Compound  Symmetry  System  Theory  Remark  Result  experiment
Al3BP2As2  Pmm2  -  GGA-PBEsol  -  mean atomic volume 19.2 Å³/atom  -
YAlO3  R32  P = 8 GPa  HSE06  -  calculated band gap 6.03 eV  -
Li2TaAsO6  R-3  -  GGA-PBEsol  -  mean atomic volume 9.5 Å³/atom  -
WNb  Cmmm  -  PET-MAD-S 1.6 (machine-learned potential)  -  mean atomic volume 16.9 Å³/atom  -
ScGaO3  R32  -  WC  doubtful  directional harmonic mean hole mass ⟨1/mh*⟩⁻¹ 1.390 m_e  -
ordered Si0.5Sn0.5  P63mc  -  GGA-PBE  doubtful: it includes the strain energy of another functional's geometry  energy relative to the Pmma phase -254.6 meV/atom  -
In2Ga3BN6  P3m1  -  GFN1-xTB (tight binding)  -  mean atomic volume 12.9 Å³/atom  -
Cu6PbGa  Pmm2  -  GGA-PBEsol  -  ρ_calc 10.10 g/cm³; ⟨dNN⟩ 2.545 Å; a-axis length 4.189 Å; b-axis length 5.624 Å; c-axis length 4.592 Å; ⟨d⟩ from the Pb site to its 12 NNs 2.771 Å  -
GaTe  -  freestanding sheet, uniaxial strain of -0.75% parallel to the shortest primitive vector  GGA-PBEsol  -  EA 3.83 eV  -
HfSnTe4  P-3m1  -  optB88-vdW  -  elastic modulus C33 27.53 GPa; elastic modulus C44 5.79 GPa  -
CdMg  P-6m2  on the lattice of CdZn  LDA  -  Debye temperature ΘD from the average sound velocity 316.8 K  -
CsLuHf2O6  Amm2  P = 1.5 GPa  B3LYP  -  calculated minimum vertical band gap 6.389 eV  -
CaMgGe  F-43m  -3% biaxial strain in the (111) plane  r²SCAN  -  calculated band gap 0.85 eV  -
MnP-type NiSi  Pnma  -  GGA-PBE  -  DOS near EF (about ±0.2 eV) 0.279 states/eV per atom  -
Sb2Se3  -  freestanding sheet  HSE06@PBE  -  calculated minimum vertical band gap 1.258 eV  -
LiZnPO4  I-4  uniaxially strained by -1% along [001]  GGA-PBE  -  calculated minimum vertical band gap 5.194 eV  -
zinc-blende SiGe  F-43m  -  HSEsol  -  calculated band gap 1.10 eV  Si0.5Ge0.5 (alloy, amorphous): optical gap = 1.43 eV (film, hydrogenated a-Si,Ge:H, about 50 at.% Ge, magnetron sputtered, Tauc plot)
HfSiO4  P-3m1  P = 2 GPa  GGA-PBE  -  average electron effective mass 0.80 m_e  -
Hf3V3Al6C10  P-3m1  -  AM05  doubtful: it includes the strain energy of another functional's geometry  enthalpy of formation -0.36 eV/atom  -
Fe5Co6Pt2Cu  P4mm  -  EAM (force field)  -  minimum optical phonon frequency ω_min at the Γ point (imaginary modes negative) 49.99 cm⁻¹  -
tetragonal WSi2  -  -1.5% biaxial strain in (001), no Poisson relaxation  GGA-PBEsol  without LO-TO splitting  highest phonon wavenumber at q = 0 (without LO–TO splitting) 451 cm⁻¹  WSi2 (I4/mmm): highest zone-centre phonon = 450 cm⁻¹ (film, Raman scattering)
Zr2NiZnGe2  Immm  -1.6% isotropic strain within the (010) plane  PET-MAD-S 1.6 (machine-learned potential)  -  mean atomic volume 16.1 Å³/atom  -
V2MnCoAs2  R3m  -4.5% biaxial strain in (11-20), no Poisson relaxation  PBE+U  -  strain energy per atom 83.61 meV/atom; mean in-plane stress (negative in compression) -23.44 GPa  -
Al3As2Sb  P3m1  -  RPBE  -  isotropic aggregate VS 3.117 km s⁻¹; Debye temperature ΘD from the average sound velocity 345.0 K  -
InAu2Sb3  Imm2  -  GGA-PBE  -  mean atomic volume 28.9 Å³/atom  -
Mn2CuZn  P4/mmm  -  GGA-PBE  not the ground state  ρ_calc 7.384 g/cm³; ⟨dNN⟩ 2.588 Å; a-axis length 3.054 Å; c-axis length 5.757 Å; ⟨d⟩ from the Cu site to its 14 NNs 2.758 Å  -
hexagonal CdS  -  +1.5% isotropic strain within the (0001) plane  GGA-PBE  -  mean atomic volume 26.6 Å³/atom  unstrained CdS (P63mc): volume = 25.12 Å³/atom (diffraction)
HgMnF3  Cmcm  -  PBE+U  -  magnetization M 0.88 μB/atom  -
ReSeTe  R3m  -  PBE+D3(BJ)  -  DOS near EF (about ±0.2 eV) 0.771 states/eV per atom; mean magnitude of the group velocity on the Fermi surface 3.214 10⁵ m/s  -
AgCd2AlS4  Pmn21  +1% isotropic strain within the (001) plane  GGA-PBEsol  -  mean atomic volume 23.0 Å³/atom  -
CoAsO3  R3c  +2% isotropic strain within the (0001) plane  GGA-PBEsol  -  mean atomic volume 10.6 Å³/atom  -
half-Heusler TiPtGe  -  +0.5% isotropic strain within the (111) plane  PET-MAD-S 1.6 (machine-learned potential)  -  strain energy per atom 0.849 meV/atom; mean in-plane stress (negative in compression) 1.488 GPa  -